Compound; Space group; System; Method; Remark; Result; experiment
CdSc2Se4; -; sheet, two layers, parallel, Se over Sc; DFT (PBEsol); -; E_vac − E_VBM 5.6 eV; -
Cu2Ni2RhCo; P3m1, trigonal; periodic 2/2 multilayer; DFT (PBEsol); -; cell volume per atom 11 A^3/atom; -
Ta3AsP2; Imm2, orthorhombic; -; DFT (PBEsol); -; N(E) within ~0.4 eV of EF 0.192 states/eV per atom; -
NiCoSi2Ge2; R-3m, rhombohedral; periodic 4/4 multilayer; DFT (r2SCAN); -; cell volume per atom 14 A^3/atom; -
Na2GeO3; Cmc21, orthorhombic; -; DFT (PBE); -; calculated band gap 3.4 eV; -
SrBaCl4; P4/mmm, tetragonal; periodic 1/1 multilayer; DFT-LDA; -; K0 43 GPa; -
Ag2Cu4SnAu; P3m1; 1 + 1 superlattice; PBE+D3(BJ)+SOC; doubtful: it includes the strain energy of another functional's geometry; E_form 0.2 eV atom⁻¹; -
PdNi; P4/mmm, tetragonal; periodic 3/3 multilayer; MEAM (force field); -; cell volume per atom 13 A^3/atom; -
InMgH3; Pm-3m, cubic; -; MACE-MPA-0 (machine-learned potential); -; cell volume per atom 12 A^3/atom; -
Mo3Nb; P4/mmm, tetragonal; -; PET-OMAD-S (machine-learned potential); -; "G_VRH 81.29 GPa; Hill-averaged Young's modulus 218.2 GPa; C11 388.6 GPa; C12 151.8 GPa; C13 152.5 GPa; C33 382.8 GPa"; -
NbTaLi2O6; R3, rhombohedral; periodic 2/2 multilayer; HSE06@PBE; -; calculated band gap 5.5 eV; -
epsilon-Ti2N; -; -; DFT (PBE); -; "lattice parameter a 4.954 angstrom; cell length c 3.034 angstrom; density 4.895 g/cm^3; average distance from each atom to its closest neighbor 2.080 angstrom; average distance between Ti and its 3 nearest neighbours 2.080 angstrom"; a = 4.945, c = 3.034 Å (rutile), density 4.913 g/cm³ (X-ray density)
GeSSe; -; sheet, two layers, parallel, S over Se; PBE+D3(BJ); -; calculated band gap 0.0 eV; -
CuLiClBr; Pm, monoclinic; periodic 2/2 multilayer; DFT (PBEsol); -; calculated band gap 1.2 eV; -
Ga2PSb; P-4m2; -; PBE+D3(BJ); -; cell volume per atom 25 A^3/atom; -
Zn2HgCdSe4; P3m1, trigonal; periodic 1/1 multilayer; PET-OMat-S (machine-learned potential); -; "G_VRH 19.57 GPa; Hill-averaged Young's modulus 51.71 GPa; highest phonon frequency at q = 0 for the cell used in the calculation 218.0 cm⁻¹"; -
WSTe; -; freestanding sheet, bilayer, one layer rotated by 180°, S directly above Te; r2SCAN+rVV10; doubtful; E_vac − E_VBM 3.2 eV; -
Pb2Al4CaBaSi2; P3m1, trigonal; periodic 1/1 multilayer; MACE-MPA-0 (machine-learned potential); -; K0 43 GPa; -
NiCoSSe; P3m1, trigonal; periodic 1/1 multilayer; DFT (r2SCAN); -; cell volume per atom 14 A^3/atom; -
GaAlN2; P3m1, trigonal; periodic 1/1 multilayer; DFT (PBE); -; cell volume per atom 11 A^3/atom; -
FeBr2; -; freestanding sheet, bilayer, parallel stacking, Br over Br; rev-vdW-DF2; -; "N(E) within ~0.2 eV of EF 0.936 states/eV per atom; spin polarization near the Fermi level -100 %; largest atomic spin magnetic moment 3.451 μB; adhesion energy between the two layers 0.163 J/m2"; -
InLiO; P4/mmm; -; TPSS; -; calculated band gap 0.0 eV; -
NiCoFe2Be2Si2; P-4m2, tetragonal; periodic 1/1 multilayer; SevenNet-0 (machine-learned potential); -; E_form -0.5 eV atom⁻¹; -
AlGaSe3; Cc, monoclinic; -; DFT (PBE); -; "lattice parameter a 11.94 angstrom; length of lattice vector b 6.834 angstrom; cell length c 7.468 angstrom; density 4.233 g/cm^3; average distance from each atom to its closest neighbor 2.396 angstrom; lattice parameter β (conventional cell) 120.8 °"; -
wurtzite AlAs; P63mc, hexagonal; -; DFT (PBE); -; K0 67 GPa; AlAs (F-43m): bulk modulus 74 GPa (X-ray diffraction in a diamond anvil cell)
CaCl2; Fm-3m, cubic; -; PW91; -; calculated band gap 4.9 eV; CaCl2 (Pnnm): band gap 10.5 eV (single crystal, XPS and quantum yield)
SnZnCu2Se2S2; C2, monoclinic; periodic 1/1 multilayer; MS2; doubtful: it includes the strain energy of another functional's geometry; E_form -0.4 eV atom⁻¹; -
TlPtMgSi; P63mc, hexagonal; -; LAK; doubtful: it includes the strain energy of another functional's geometry; E_form -0.3 eV atom⁻¹; -
MoTaS4; P-6m2, hexagonal; -; rev-vdW-DF2; doubtful; N(E) within ~0.4 eV of EF 0.331 states/eV per atom; -
InTaS2; P-6m2, hexagonal; -; DFT (PBEsol); -; cell volume per atom 20 A^3/atom; -
Ni2FeMnGe2; P-6m2, hexagonal; periodic 2/2 multilayer; revPBE; doubtful: it includes the strain energy of another functional's geometry; E_form -0.2 eV atom⁻¹; -
Ti2SrBaO6; P4mm, tetragonal; periodic 1/1 multilayer; DFT (PBEsol); -; effective mass of electrons 0.61 m_e; -